First-principles data

1. trigonal NbMoSSe3 (space group P3m1): PBE+D3(BJ) near-Fermi-level density of states (DOS, window half-width ≈ 0.2 eV) 0.464 states/eV per atom, direction-averaged ωp 2.011 eV, ωp (basal plane) 2.399 eV, c-axis unscreened plasma energy 0.788 eV, (ρλ)_avg over directions 31.02 10⁻¹⁶ Ω m², product of resistivity and electron mean free path in the ab plane 21.68 10⁻¹⁶ Ω m²
2. tetragonal ordered Hf0.5Zr0.5N (space group P4/mmm): PET-OMat-S (machine-learned potential) bulk modulus 247 GPa
3. trigonal ordered K0.5Na0.5Cl (space group P-3m1), -0.75% isotropic strain within the (0001) plane: GGA-PBE out-of-plane strain ε⊥ for the (0001) orientation 0.364 %
4. rhombohedral Al2O3 (space group R3m): SCAN theoretical minimum vertical band gap 5.074 eV; vs lab value: Al2O3 (R-3c): band gap 8.8 eV
5. rhombohedral YNiO3 (space group R-3c): GGA-PBEsol theoretical VBM–CBM gap 0.00 eV
6. monoclinic NbCr2ZrP4 (space group Pm), 6 GPa: GGA-PBE near-Fermi-level density of states (DOS, window half-width ≈ 0.2 eV) 0.488 states/eV per atom, spin polarization around the Fermi energy 14.56 %, maximum spin magnetic moment on a single atom 2.695 μB
7. monoclinic In2GaSb3N6 (space group Cm): PET-MAD-S 1.6 (machine-learned potential) (remark: without LO-TO splitting) highest-frequency Γ mode without LO–TO splitting 778 cm^-1
8. monoclinic MgMnS2 (space group C2/m): PET-OMat-S (machine-learned potential) mean atomic volume 17.8 A^3/atom
9. wurtzite InP, 0.5 GPa: GFN1-xTB (tight binding) lowest Γ-point phonon frequency excluding acoustic modes (imaginary reported as negative) 44.98 cm^-1
10. tetragonal Co2GaSn (space group P4/mmm), 6 GPa: LDA total magnetic moment per atom 0.34 μ_B/atom
11. rhombohedral LiNbS3 (space group R3c): HSE06@PBE theoretical minimum vertical band gap 1.517 eV
12. TiTaNb2N4 (space group P3m1), +3% biaxial strain in the (0001) plane: r²SCAN+D3(BJ) mean atomic volume 10.7 A^3/atom
13. orthorhombic PtNiAl2 (space group Pmn21): SevenNet-0 (machine-learned potential) mean atomic volume 14.0 A^3/atom
14. tetragonal ordered W0.5Mo0.5Si2 (space group P4/mmm): GGA-PBE near-Fermi-level density of states (DOS, window half-width ≈ 0.2 eV) 0.091 states/eV per atom
15. β-tridymite SiO2: GGA-PBEsol electron band mass 0.59 m_e; vs lab value: SiO2 (amorphous): electron mass 0.5 m_e (film, tunnelling effective mass, thermally grown thin oxide, Fowler-Nordheim tunnelling)
16. cubic ordered Mg0.75Cd0.25O (space group Pm-3m), -2% isotropic strain within the (001) plane: PET-OMat-S (machine-learned potential) mean atomic volume 10.7 A^3/atom
17. orthorhombic GaInAlN3 (space group Imm2): PET-OMat-S (machine-learned potential) E_form -0.23 eV/atom
18. tetragonal ordered InP0.5As0.5 (space group P-4m2): GW (G0W0@PBE) theoretical VBM–CBM gap 0.59 eV
19. Ti3W3C2N4 (space group P3m1), on the lattice of Ti3Cr3C2N4: LDA average nearest-neighbor distance ⟨dNN⟩ 2.024 Å, average of the 6 shortest interatomic distances from the W site 2.079 Å
20. orthorhombic LiMnRhO4 (space group Imma), uniaxially strained by -2% along [100]: GGA-PBEsol mean atomic volume 10.0 A^3/atom
21. tetragonal ScGaY2N4 (space group P-42m): GGA-PBEsol (remark: without LO-TO splitting) highest-frequency Γ mode without LO–TO splitting 595 cm^-1
22. Bi2S3, 2D sheet: HSE06@PBE theoretical VBM–CBM gap 1.69 eV
23. GaAl2P3 (space group I-4m2), -1% biaxial strain in the (100) plane: GW (G0W0@PBEsol) theoretical minimum vertical band gap 2.493 eV
24. monoclinic Hf2TiS6 (space group C2/m): r²SCAN+D3(BJ) mean atomic volume 21.1 A^3/atom